Q: What does DFT-PBEsol give for InNbO4 in P2/c (+4.5% shear strain between [100] and [010])?
A: The strain energy per atom is 4.460 meV per atom and the stress in shear is 2.648 GPa.

Q: What does DFT-PBEsol give for Al2Ta3Ti3C4 in No. 164 (remark: without LO-TO splitting)?
A: The highest-frequency Γ mode without LO–TO splitting is 674 cm^-1.

Q: What does DFT-r2SCAN give for Cu2GeSSe2 in No. 36?
A: The lowest zone-center optical phonon frequency (negative if imaginary) is 53.62 cm^-1.

Q: What does DD-RSH-CAM give for YGaO2S in P4mm (on the lattice of YAlO2S)?
A: The calculated direct gap Eg,dir is 4.573 eV.

Task: estimate the DFT-PBEsol result for PdMgSrGe2 in No. 119.
Answer: basal-plane resistivity scaling figure of merit (ρ0λ) 18.13 10⁻¹⁶ Ω m², ρ × λ parallel to the c axis 19.27 10⁻¹⁶ Ω m², νH 0.254, speed of sound (longitudinal, polycrystalline) 4.673 km s⁻¹, transverse wave speed cT in a polycrystalline solid 2.685 km s⁻¹ and Debye temperature derived from elastic moduli 325.4 K

Q: What does PET-MAD-S 1.6 (machine-learned potential) give for CdZnSeTe in Pmm2 (+1% biaxial strain in the (001) plane)?
A: The strain energy per atom is 0.952 meV per atom and the average of the two in-plane principal stresses (tension taken as positive) is 0.519 GPa.

Q: What does DFT-PBEsol give for CdS in No. 160?
A: The average volume per atom is 24.7 Å³ per atom.
Experiment gives CdS (F-43m) a volume of 24.81 Å³/atom (diffraction).

Task: estimate the DFT-r2SCAN result for Ti5WC3 in P3m1.
Answer: average volume per atom 13.0 Å³ per atom

Task: estimate the r2SCAN-L result for MoCaB4 in No. 191.
Answer: average volume per atom 10.0 Å³ per atom

Task: estimate the SevenNet-0 (machine-learned potential) result for InPt2Zn in No. 63 (remark: without LO-TO splitting).
Answer: highest-frequency Γ mode without LO–TO splitting 176 cm^-1

Task: estimate the DFT-r2SCAN result for Li2CaThTe4 in P2/m.
Answer: static relative permittivity 20.6

Q: What does DFT-HSE06 give for Mg5SSe4 in No. 139?
A: The lowest zone-center optical phonon frequency (negative if imaginary) is 67.80 cm^-1.

Task: estimate the DFT (LDA) result for PbSnAu2Ag2O4 in No. 5 ((001)-plane biaxial strain: -1%).
Answer: calculated direct gap Eg,dir 0.864 eV

Task: estimate the DFT-HSE06 result for CaP in C2/m (on the lattice of BaP).
Answer: calculated direct gap Eg,dir 0.748 eV

Task: estimate the DFT (LDA) result for Ru2Nb2V3Ta in No. 69 (remark: doubtful: it includes the strain energy of another functional's geometry).
Answer: formation energy per atom -0.19 eV/atom

Task: estimate the DFT-HSE06 result for La2SbTe in No. 160.
Answer: average volume per atom 34.8 Å³ per atom

Task: estimate the DFT-r2SCAN result for Al2SiS in No. 122 ([100] axis strained uniaxially by +1%).
Answer: lowest zone-center optical phonon frequency (negative if imaginary) 128.8 cm^-1, directionally averaged lattice thermal conductivity κL at 300 K 23.60 W/m·K, κ_lat ⊥ c at 300 K 23.73 W/m·K, lattice thermal conductivity κL along c at 300 K 23.33 W/m·K and average lattice thermal conductivity of the isotopically pure crystal at 300 K 23.77 W/m·K

Q: What does PET-MAD-S 1.6 (machine-learned potential) give for IrPt2Zn in P4/mmm?
A: The average volume per atom is 14.6 Å³ per atom.

Task: estimate the PET-MAD-S 1.6 (machine-learned potential) result for GaIn5P4Sb2 in No. 156.
Answer: average volume per atom 27.6 Å³ per atom

Q: What does AM05 give for RhVTa2 in No. 123?
A: The average volume per atom is 15.4 Å³ per atom.

Q: What does r2SCAN+D3(BJ)-ATM+SOC give for Ag3LiCs2Cl4I2 in No. 1 (remark: doubtful: it includes the strain energy of another functional's geometry)?
A: The energy relative to the composition-weighted average of CsLi2Cl2I and CsAg2Cl2I in their P21/m forms is 7.046 meV per atom.

Q: What does DFT (LDA) give for W2Zr2C3 in No. 44 (lattice fixed to that of Ti2W2C3)?
A: The calculated Eg is 0.00 eV.

Task: estimate the DFT-PBEsol result for CrHfSi2C4 in No. 156.
Answer: largest local spin magnetic moment μ_spin 1.585 μB

Q: What does SevenNet-0+D3(BJ) (machine-learned potential) give for In2Zn2Ag2Se5S in No. 1?
A: The VRH shear modulus G is 10.72 GPa, the Young's modulus (Voigt–Reuss–Hill average) is 30.09 GPa, the max. Γ phonon freq. (computed cell) is 271.9 cm^-1, the energy relative to the composition-weighted average of AgZnInS3 and AgZnInSe3 in their Cm forms is 1.749 meV per atom, the νH is 0.404 and the speed of sound (longitudinal, polycrystalline) is 3.486 km s⁻¹.

Task: estimate the MACE-MPA-0 (machine-learned potential) result for tetragonal scheelite VBiO4.
Answer: average volume per atom 13.1 Å³ per atom
As measured, VBiO4 (Pbcn) has a volume of 13.51 Å³/atom (diffraction).

Task: estimate the PET-OMat-S (machine-learned potential) result for VZr2CN2 in No. 8.
Answer: formation energy per atom -0.91 eV/atom

Q: What does DFT-PBEsol give for TiCu2F6 in No. 162 (remark: doubtful)?
A: The static relative permittivity is 17.2.

Q: What does N12 give for Ni4Sr3BaSi4 in No. 107?
A: The average volume per atom is 23.2 Å³ per atom.

Task: estimate the r2SCAN+SOC result for Sc3Cu2 in I4/mmm (at 4 GPa).
Answer: electronic DOS in a window of about ±0.2 eV centered on the Fermi energy 1.063 states/eV per atom

Q: What does DFT-HSE06 give for Co3Zn in P4/mmm?
A: The elastic stiffness coefficient c44 is 102.0 GPa and the largest local spin magnetic moment μ_spin is 2.071 μB.

Q: What does DFT-r2SCAN give for Pb2Ge3 in No. 74?
A: The formation energy per atom is 0.21 eV/atom.

Q: What does GLLB-SC give for IrLiSe2 in No. 166 ((11-20)-plane biaxial strain: -3%)?
A: The calculated direct gap Eg,dir is 1.399 eV.